{"formula": "AlSiSe3", "sg": "P-31m", "xc": "DFT-r2SCAN", "electronic permittivity by r2SCAN": 6.91}
{"formula": "K2SnBi", "sg": "Pbcm", "case": "wavelength: 633, thickness: 10", "xc": "r2SCAN, for the best-conducting or the mean polarisation", "energy of the lowest plasmon for the best-conducting or the mean polarisation [eV]": 1.28}
{"formula": "Cu8In", "sg": "I4/mmm", "case": "(301) surface", "xc": "DFT-r2SCAN", "work function [eV]": 4.72}
{"formula": "HfGeO3", "sg": "R-3", "xc": "AMSET without the carriers' screening of phonons (r2SCAN's bands fitted to HSE06's, with spin-orbit coupling)", "mobility of holes at 900 K by AMSET [cm²/(V s)]": 4, "peak power factor with holes at 900 K by AMSET [μW/(cm K²)]": 2.3, "Seebeck coefficient with 10¹⁹ holes per cm³ at 900 K by AMSET [μV/K]": 367, "peak figure of merit with holes at 900 K for an assumed lattice": 0.18, "mobility of holes at 900 K by AMSET along the second-best axis [cm²/(V s)]": 5, "rate at which polar phonons scatter holes in the pure crystal at 900 K [per ps]": 484.5}
{"formula": "Fe2Si", "sg": "P-3m1", "xc": "DFT-PBEsol", "largest spin polarisation along any direction of a current that phonons alone scatter [%]": 0.00, "size of the mean spin polarisation of a current that phonons alone scatter [%]": 0.00, "phonon-limited resistivity at 300 K along the best direction [μΩ cm]": 17.18}
{"formula": "NaInSe2", "sg": "Fd-3m", "xc": "r2SCAN+rVV10", "bulk modulus [GPa]": 49}
{"formula": "YAgTe2", "sg": "P-42_1m", "xc": "r2SCAN+rVV10, for one domain at 0 K", "size of the longitudinal piezoelectric coefficient d along c [pC/N]": 0.0}
{"formula": "ordered Bi2Te2.5S0.5", "sg": "R-3m", "xc": "r2SCAN+rVV10", "volume [Å³ per atom]": 33.4}
{"formula": "(111) CsCl-type GdAl surface", "sg": "Pm-3m", "xc": "DFT-r2SCAN", "work function [eV]": 3.59}
{"formula": "(21-31) La3AlO6 surface", "sg": "R-3", "xc": "DFT-r2SCAN", "surface energy [J/m²]": 0.81}
{"formula": "(0001) YScO2 surface", "sg": "R-3m", "xc": "DFT-r2SCAN", "surface energy [J/m²]": 1.18}
{"formula": "BiMn2O6", "sg": "P-31m", "xc": "r2SCAN, for the best-conducting or the mean polarisation", "photon energy at which transitions between bands give an ε2 of 1 for the best-conducting or the mean polarisation [eV]": 0.37}
{"formula": "Ca2BiMnO6", "sg": "P2_1/c", "xc": "DFT-r2SCAN", "density [g/cm³]": 5.94, "energy above competing phases [meV/atom]": 60, "cohesive energy [eV/atom]": 4.94}
{"formula": "Zr8C5", "sg": "R-3m", "xc": "r2SCAN, from the optical spectrum", "plasma energy of the free electrons [eV]": 2.16}
{"formula": "AgMg2AlS4", "sg": "Pmn2_1", "xc": "DFT-HSE06", "theoretical band gap [eV]": 3.75}
{"formula": "ordered ZnSe0.75S0.25", "sg": "Pmn2_1", "xc": "Meep, on r2SCAN+rVV10 with the gap of HSE06", "wire-grid extinction ratio at 248 nm [dB]": 21.4, "wire-grid transmittance at 248 nm [%]": 33}
{"formula": "aragonite CaCO3", "sg": "Pnma", "xc": "DFT-HSE06", "volume [Å³ per atom]": 11.4, "expt.": "volume 11.35 Å³/atom (diffraction)"}
{"formula": "CsDyZnTe3", "sg": "Cmcm", "xc": "DFT-HSE06", "remark": "4f levels left out", "theoretical band gap [eV]": 2.13, "expt.": "band gap 2.12 eV (orthorhombic, approximate)"}
{"formula": "Sc2BiSe", "sg": "R-3m", "xc": "G₀W₀@r2SCAN", "lifetime of electrons at 2 eV by G0W0 [fs]": 2.4, "inelastic mean free path of electrons at 2 eV by G0W0 [nm]": 0.6, "inelastic mean free path of electrons at 5 eV by G0W0 [nm]": 0.7, "lifetime of holes at 2 eV by G0W0 [fs]": 8.6, "inelastic mean free path of holes at 2 eV by G0W0 [nm]": 4.9}
{"formula": "Cs3AlO3", "sg": "P2_1/c", "xc": "r2SCAN+rVV10", "shear modulus [GPa]": 12, "Young's modulus [GPa]": 31}
{"formula": "K2Sb4S7", "sg": "C2/c", "xc": "r2SCAN+rVV10", "theoretical band gap [eV]": 1.60}
{"formula": "Ba3In2O6", "sg": "I4/mmm", "xc": "Boltzmann equation in r2SCAN", "share of the lattice thermal conductivity that is tunnelling between modes at 300 K by the Boltzmann equation in r2SCAN [%]": 15.31, "ratio of the best direction's lattice thermal conductivity to the worst's at 300 K by the Boltzmann equation in r2SCAN": 1.38, "lattice thermal conductivity in its worst direction at 300 K by the Boltzmann equation in r2SCAN [W/(m K)]": 1.89, "mean width of the phonons, as a share of their frequency, in r2SCAN at 300 K [%]": 5.6, "mean lattice thermal conductivity in r2SCAN at 300 K [W/(m K)]": 2.37}
{"formula": "Ca5CuPb3", "sg": "P6_3/mcm", "case": "wavelength: 555, thickness: 200", "xc": "DFT-PBEsol", "least plasma energy over polarisations [eV]": 1.62, "ratio of the second-greatest to the greatest of the three principal plasma energies": 0.49, "reflectance at 555 nm [%]": 58, "plasmonic quality −ε1/ε2 at 555 nm": 0.25, "lightness L*": 81.3, "redness a*": 0.00}
{"formula": "orthorhombic BaGe2", "xc": "DFT-r2SCAN", "electronic permittivity by r2SCAN": 11.53}
{"formula": "monoclinic Ba2TiO4", "xc": "G₀W₀@r2SCAN, with spin-orbit coupling where it matters, at 300 K", "density-of-states mass of the electrons by G0W0 [mₑ]": 0.54}
{"formula": "B19 MoIr", "sg": "Pmma", "xc": "DFT-r2SCAN", "spin polarisation of the current, negative for the minority spin [%]": 0.00, "lowest plasma frequency of any direction [eV]": 6.56, "highest plasma frequency of any direction [eV]": 7.34, "resistivity times mean free path [10⁻¹⁶ Ω m²]": 7.0, "resistivity times mean free path, along the best axis [10⁻¹⁶ Ω m²]": 5.9, "resistivity times mean free path, along the worst axis [10⁻¹⁶ Ω m²]": 8.2}
{"formula": "double perovskite La2MgSnO6", "xc": "AMSET (on r2SCAN's bands)", "mobility of electrons in the photodiode [cm²/(V s)]": 32.4, "mobility of holes in the photodiode [cm²/(V s)]": 7.6}
{"formula": "Li2Sn2S3", "sg": "C2/m", "xc": "r2SCAN+rVV10", "volume [Å³ per atom]": 23.6}
{"formula": "Sc2Cu3Al5", "sg": "Cmc2_1", "xc": "DFT-r2SCAN", "shear modulus [GPa]": 60, "Young's modulus [GPa]": 150}
{"formula": "Y5Si3N9", "sg": "Cmce", "xc": "DFT-HSE06", "volume [Å³ per atom]": 12.6}
{"formula": "La3BeCrS7", "sg": "P6_3", "xc": "DFT-r2SCAN", "bulk modulus [GPa]": 59}
{"formula": "MoO(PO4)", "sg": "P4/n", "xc": "r2SCAN+rVV10", "shear modulus [GPa]": 56, "Young's modulus [GPa]": 131}